Computed values

formula	space group	case	lab value	method	remark	volume [Å3/atom]
hexagonal PdCo$_5$	#187	-2.4% biaxial strain in the (11-20) plane	-	MEAM (force field)	-	11.5
orthorhombic Au$_4$PbSnP$_4$	#38	-2.25% biaxial strain in the (001) plane	-	MACE-MPA-0 (machine-learned potential)	-	20.8
Cd2ZnTe3	Imm2	-3% biaxial strain in the (010) plane	-	PBEsol	-	30.9
monoclinic Ge$_3$Hf$_3$N$_8$	#6	-	-	PET-OMat-S (machine-learned potential)	-	14.8
SiC	P3m1	-	SiC (R3m): volume 10.35 Å³/atom (diffraction)	rVV10	-	11.5
orthorhombic Co$_3$Ni$_2$Si$_{10}$	#71	-2% biaxial strain in the (100) plane	-	GFN1-xTB (tight binding)	-	13.8
β′-TaRu	-	+1.2% uniaxial strain along [100]	unstrained TaRu (P4/mmm): volume 15.96 Å³/atom (diffraction)	PBE	-	16.0
Mg6GeZnSe8	C2/m	-	-	PBE	-	21.0
tetragonal Ru$_2$Pb$_3$	#116	-	-	PBEsol	-	20.6
cubic KBiZr$_2$O$_6$	#225	-	-	PBE	-	14.4
A-lanthanum(III) oxide	-	-	La2O3 (Ia-3): volume 18.62 Å³/atom (diffraction)	PBE	-	16.6
tetragonal BST50 (BaSrTi$_2$O$_6$)	#107	-	-	LDA	doubtful	11.9
BiPTa2O4Te4	Cm	-	-	PBEsol	-	22.6
PtS2	P-3m1	-	volume 18.26 Å³/atom (diffraction)	LDA	-	16.5
BiRuAl2O6	R3	-	-	PBEsol	-	10.4
monoclinic Li$_2$H$_2$SeO$_5$	#4	-1.6% uniaxial strain along [001]	unstrained Li2H2SeO5 (P21): volume 11.30 Å³/atom (293 K, diffraction)	MACE-MPA-0 (machine-learned potential)	-	12.0
trigonal Sr$_5$Mn$_5$O$_{14}$	#164	-	-	PBE+U	-	13.5
hexagonal WSTe	#187	at 6 GPa	-	LDA	-	18.8
orthorhombic ScFeRh	#74	+1.5% biaxial strain in the (001) plane	-	PBE	-	15.7
monoclinic LiCo$_3$O$_6$	#12	-	-	vdW-DF-C09	-	9.6
Ba2CuO3	Immm	-	-	MACE-MPA-0 (machine-learned potential)	-	17.5
trigonal Cd$_3$SSe$_2$	#164	at 3 GPa	-	PBEsol	-	20.6
rhombohedral Ti$_4$VN$_5$	#166	-	-	r2SCAN	-	9.3
MoCrB4	P6/mmm	-	-	SevenNet-l3i5 (machine-learned potential)	-	8.2
Ti3PtSi4	Pm	-	-	PBE	-	14.9
tetragonal Pb$_2$SnTiO$_6$	#123	-	-	RPBE	-	13.6
Be3ZnS2Se2	I4/mmm	-	-	PET-OMAD-S (machine-learned potential)	-	14.5
hexagonal MnFe$_3$	#187	-	-	LDA	-	9.7
tetragonal Ca$_2$TiSnO$_6$	#123	-	-	rigid-ion Morse (force field)	-	12.2
tetragonal La$_2$VO$_5$	#87	-	-	PBE+U	-	15.0
cubic PbSrRu$_2$O$_6$	#225	at 3 GPa	-	PBEsol	-	11.9
monoclinic ZrSiC$_2$	#8	-	-	SevenNet-0 (machine-learned potential)	-	13.3